Mg7IrCo4 (space group Cm, #8) | PBE | energy of formation: 0.13 eV/atom
Sr2TiMnO6 (space group Fm-3m) | LDA | largest spin moment on one atom: 2.497 μB
WZ indium monophosphide | PBEsol | mean electron mass: 0.05 m_e; vs experiment: InP (P63mc): electron mass = 0.078 m_e (nanostructure, along c, magneto-photoluminescence up to 29 T)
HfSnS4 (space group P3m1, #156), applied [1-100]–[11-20] shear of +0.75% | HSE06@PBE | computed band gap: 1.99 eV
half-Heusler ScPtSb | HSEsol | computed band gap: 0.92 eV
ZnGeCl6 (space group R-3, #148), at the lattice parameters of ZnSnCl6 | PBE | hole mass (harmonic mean over directions): 2.272 m_e
Fe2SbPSe6, two-dimensional (2D) nanosheet | revPBE | net moment: 0.20 μB/atom
TiSiC2 (space group P6_3mc, #186) | PBE | energy of formation: -0.14 eV/atom
CsRbMnHgF6 (space group I-4m2, #119) | PBE+U | largest spin moment on one atom: 4.686 μB
ScCdGe (space group P6_3mc, #186) | PBEsol | density of states within about 0.2 eV of the Fermi level: 0.416 states/eV per atom
ordered In0.2Ga0.2Al0.6P (space group Imm2, #44), +1.2% (010) biaxial strain | PBEsol | lattice constant a: 3.965 Å | lattice constant b: 3.893 Å | lattice constant c: 28.06 Å | density: 3.223 g/cm³ | mean distance to the nearest neighbour: 2.395 Å | shortest distance from In to its first shell of neighbours: 2.520 Å
AuCu6 (space group R-3m) | PET-OMat-S (machine-learned potential) | energy of formation: 0.05 eV/atom
CsCl-type caesium bromide | GW (G0W0 from PBE) | computed band gap: 6.50 eV; vs experiment: band gap = 7.3 eV (CsCl type, mostly low-temperature values)
chromous bromide (CrBr2) (space group P-3m1, #164) | HSE06 | largest spin moment on one atom: 3.860 μB
ordered In0.5GaAl0.5O3 (space group Cm, #8), +1.5% biaxial strain in (001), no Poisson relaxation | MACE-MPA-0 (machine-learned potential) | energy relative to the unstrained cell: 5.318 meV/atom | mean in-plane stress, positive in tension: 4.757 GPa
WMoO6 (space group P21) | PBEsol (remark: doubtful) | hole mass (harmonic mean over directions): 1.694 m_e
3C-SiC (space group F-43m), +2% uniaxial strain along [001] | HSE06@PBE | computed band gap: 2.14 eV; vs experiment: unstrained SiC (3C, F-43m): band gap = 2.3 eV (indirect)
AgCu7O4 (space group C2/m) | PBEsol | computed band gap: 0.52 eV
Mn2V2Ta2O9 (space group P-3c1, #165) | r2SCAN | largest spin moment on one atom: 4.480 μB
PtSSe (space group C2/m), -1.6% biaxial strain in the (001) plane | LDA (remark: doubtful) | density of states within about 0.2 eV of the Fermi level: 0.191 states/eV per atom
rock-salt AlAs (space group Fm-3m) | PBE (remark: without LO-TO splitting) | top optical phonon: 175 cm-1; vs experiment: AlAs (zinc blende, F-43m): highest zone-centre phonon = 363 cm⁻¹ (Raman)
Mn4S2TeSe (space group P-6m2) | PBEsol (remark: not the ground state; doubtful) | mean distance to the nearest neighbour: 2.530 Å | lattice constant a: 3.655 Å | lattice constant c: 11.80 Å | mean distance from the Mn site to its first shell of neighbours: 2.613 Å
Al4C3 (space group R-3m) | PBE+D3(BJ) | volume: 10.3 Å³/atom; vs experiment: volume = 11.42 Å³/atom (diffraction)
HfZr2VO8 (space group P-4m2, #115) | PBEsol | net moment: 0.08 μB/atom
Ga5P2As3 (space group I-4m2), -2.4% biaxial strain in the (001) plane, other dimensions held | LDA | mean distance to the nearest neighbour: 2.342 Å | shortest distance from P to its first shell of neighbours: 2.319 Å | longest distance from P to its first shell of neighbours: 2.319 Å
Al3B5P8 (space group Pmm2, #25) | LDA | hole mass (harmonic mean over directions): 0.459 m_e
TaWSSe3 (space group Pm), +3% uniaxial strain along [100] | r2SCAN+D3(BJ) | volume: 21.1 Å³/atom
YSc2In2N5 (space group R3m, #160) | PET-OMat-S (machine-learned potential) | elastic constant C44: 77.14 GPa | Poisson's ratio (Hill average): 0.265 | longitudinal speed of sound in a polycrystal: 6.895 km/s | transverse speed of sound in a polycrystal: 3.901 km/s | elastic Debye temperature: 552.9 K
NaCl-type stannous selenide | r2SCAN+SOC | computed band gap: 0.19 eV; vs experiment: SnSe (orthorhombic GeS type, Pnma): band gap = 0.9 eV
LuGaYN3 (space group Imm2, #44), at 12 GPa | PBE (remark: doubtful) | hole mass (harmonic mean over directions): 0.477 m_e
ordered KTa0.5Nb0.5O3 (space group P4mm, #99), uniaxial ε_[100] = +1.5%, ε⊥ = 0 | PBE | energy relative to the unstrained cell: 3.036 meV/atom | uniaxial stress, positive in tension: 5.190 GPa
PdAg3Sn4 (space group P2/m, #10) | PET-OMAD-S (machine-learned potential) | bulk modulus: 75 GPa